Computed values

We ran SevenNet-l3i5+D3(BJ) (machine-learned potential) on WSeTe (No. 187) and found that its bulk modulus is 49 GPa.
We ran LDA on Sc$_{2}$Se$_{2}$Te (No. 166) and found that its bulk modulus is 42 GPa.
We ran SevenNet-0 (machine-learned potential) on Sn2CuO3 (Cmm2) and found that its bulk modulus is 28 GPa.
When Pb2SSe (P21/m) is calculated with MACE-MPA-0 (machine-learned potential), the bulk modulus is 46 GPa.
When Ta$_{3}$Ge (No. 223) (at the lattice parameters of Ta$_{3}$Sn) is calculated with PBEsol, the bulk modulus is 142 GPa.
When NaAu$_{2}$ (No. 227) (2.5 GPa) is calculated with PW91, the bulk modulus is 96 GPa.
We ran PET-OMat-S (machine-learned potential) on Zr$_{3}$Ti$_{2}$Ge$_{3}$ (No. 193) and found that its bulk modulus is 122 GPa.
When MnPt$_{4}$Ni$_{3}$ (No. 99) is calculated with PET-OMat-S (machine-learned potential), the bulk modulus is 176 GPa.
We ran PBEsol on nickel monoaluminide (NiAl) (No. 166) and found that its bulk modulus is 156 GPa. In experiments on NiAl (Pm-3m), the bulk modulus is 166 GPa.
We ran PET-OMat-S (machine-learned potential) on MgCo$_{6}$Ge$_{3}$Si$_{3}$ (No. 187) and found that its bulk modulus is 165 GPa.
We ran PET-OMat-S (machine-learned potential) on Ru$_{7}$Ni$_{3}$ (No. 38) and found that its bulk modulus is 262 GPa.
When L10 AuAg (P4/mmm) is calculated with EAM (force field), the bulk modulus is 137 GPa.
We ran PET-OMat-S (machine-learned potential) on AgInSn (No. 8) and found that its bulk modulus is 46 GPa.
We ran PBE on wurtzite cadmium telluride (No. 186) (starting from the wurtzite structure) and found that its bulk modulus is 35 GPa. Experimentally, CdTe (F-43m) has a bulk modulus of 42.4 GPa.
We ran vdW-DF-C09 on boron nitride (BN) (No. 187) and found that its bulk modulus is 165 GPa. As measured, BN (cubic, F-43m) has a bulk modulus of 369 GPa.
We ran PET-OMAD-S (machine-learned potential) on SnGe (No. 186) and found that its bulk modulus is 48 GPa.
We ran PBE on L12 PdAu$_{3}$ (No. 221) and found that its bulk modulus is 148 GPa.
When palladium silicide (Pd$_{2}$Si) (No. 225) is calculated with r²SCAN, the bulk modulus is 176 GPa.
We ran MACE-MPA-0 (machine-learned potential) on Ca$_{2}$TiSnO$_{6}$ (No. 123) and found that its bulk modulus is 169 GPa.
We ran MACE-MPA-0 (machine-learned potential) on Mg$_{4}$ZnSe$_{5}$ (No. 87) and found that its bulk modulus is 63 GPa.
When rhombohedral cesium germanium bromide is calculated with PBEsol+D3(BJ) (remark: doubtful: this method may have relaxed the cell to another structure than the given one), the bulk modulus is 30 GPa.
When CrMoN$_{2}$ (No. 164) is calculated with MACE-MPA-0 (machine-learned potential), the bulk modulus is 411 GPa.
We ran r²SCAN on La$_{4}$Se$_{3}$S (No. 221) (at the lattice parameters of Lu$_{4}$Se$_{3}$S) and found that its bulk modulus is 211 GPa.
When SnSi$_{7}$ (No. 25) is calculated with PBEsol, the bulk modulus is 84 GPa.
When monoclinic Cd4SSeTe2 (C2/m) is calculated with MACE-MPA-0 (machine-learned potential), the bulk modulus is 47 GPa.
We ran r2SCAN+rVV10 on alpha-tin monoxide (No. 129) and found that its bulk modulus is 46 GPa. As measured, it has a bulk modulus of 35 GPa (powder, energy-dispersive X-ray diffraction under pressure).
We ran MACE-MPA-0 (machine-learned potential) on calcium hexaboride (CaB$_{6}$) (No. 221) (at the lattice parameters of YB$_{6}$) and found that its bulk modulus is 158 GPa. Experiment gives unstrained CaB6 (Pm-3m) a bulk modulus of 170 GPa (powder, synchrotron XRD in a diamond anvil cell at room temperature).
When CdMnSSe (Cm) is calculated with SevenNet-0 (machine-learned potential), the bulk modulus is 48 GPa.
We ran PET-MAD-S 1.6 (machine-learned potential) on Cu$_{2}$HgTiTe$_{4}$ (No. 121) and found that its bulk modulus is 52 GPa.
When InAlPSb (No. 156) is calculated with PET-OMat-S (machine-learned potential), the bulk modulus is 48 GPa.
We ran LDA on lonsdaleite germanium and found that its bulk modulus is 73 GPa. In experiments on Ge (diamond, Fd-3m), the bulk modulus is 75.2 GPa (300 K).
We ran PET-MAD-S 1.6 (machine-learned potential) on CdSnSeTe (No. 123) and found that its bulk modulus is 50 GPa.